First-principles data

compound & symmetry & system & experimental value & functional & remark & result \\
\hline
NiFe & R-3m & -2% uniaxial strain along [11-20] & unstrained NiFe (P4/mmm): volume 11.49 Å³/atom (diffraction) & MEAM (force field) & - & volume 11.4 Å³/atom \\
MgTaNbO6 & P-421m & - & - & r²SCAN & - & volume 11.4 Å³/atom \\
tetragonal SnTi2PbO6 & P4mm & +1.5% biaxial strain in the (110) plane, other dimensions held & - & r²SCAN & - & mean distance to the nearest neighbour 1.972 Å; shortest distance from Ti to its first shell of neighbours 1.726 Å; longest distance from Ti to its first shell of neighbours 1.726 Å \\
CsCl-type RuSi & - & - & - & PBEsol+SOC & doubtful & density of states within about 0.2 eV of the Fermi level 0.124 states/eV per atom \\
rhombohedral Sc3InO6 & R-3 & - & - & HSE06 & - & calculated band gap 5.41 eV \\
monoclinic InPd2Sr2 & C2/c & - & - & rev-vdW-DF2 & - & density of states within about 0.2 eV of the Fermi level 0.422 states/eV per atom \\
GaSb & - & - & shear modulus 34.2 GPa (isotropic average of measured elastic constants), Young's modulus 76 GPa (cubic, 298 K), C11 88.4 GPa (at 298 K, from ultrasonic wave velocities), C12 40.33 GPa (single crystal, 293 K, ultrasonic), C44 43.2 GPa (300 K), Poisson's ratio 0.248 (isotropic average of measured elastic constants) & RPBE+D3 & - & shear modulus (Hill average) 29.56 GPa; Young's modulus (Hill average) 73.48 GPa; elastic constant C11 74.76 GPa; elastic constant C12 34.07 GPa; elastic constant C44 37.97 GPa; Poisson's ratio (Hill average) 0.243 \\
rhombohedral NbTaLi2O6 & R-3 & - & - & PBEsol & - & elastic Debye temperature 609.0 K \\
tr6-CaGe2 & - & - & - & PBEsol & - & volume 22.9 Å³/atom \\
hexagonal WOSe & P-6m2 & -4.5% uniaxial strain along [0001], other dimensions held & - & rev-vdW-DF2 & - & lowest optical phonon at the zone centre (negative if imaginary) 25.69 cm⁻¹ \\
rhombohedral BiSb3S3Te3 & R3m & -3% uniaxial strain along [100] & - & LDA & doubtful: the gap is so narrow that the bands may be crossed or inverted & calculated smallest direct gap 0.280 eV \\
AuAgTe4 & P2/c & -4.5% biaxial strain in the (100) plane & unstrained AuAgTe4 (P2/c): band gap 0 eV (metallic, no gap) & PBEsol & - & calculated band gap 0.00 eV \\